Computed values

PBE+D3(BJ) run on rhombohedral Al2NP (R3m), point defect O_N, 25% O finished: lattice constant c = 17.01 Å, mean distance from the doped site to its 4 nearest neighbours = 2.186 Å, change in volume per atom = 3.385 %
GGA-PBEsol run on SnO2 (P6222) finished: volume = 23 Å³/atom; vs experiment: SnO2 (P42/mnm): volume = 11.92 Å³/atom (diffraction)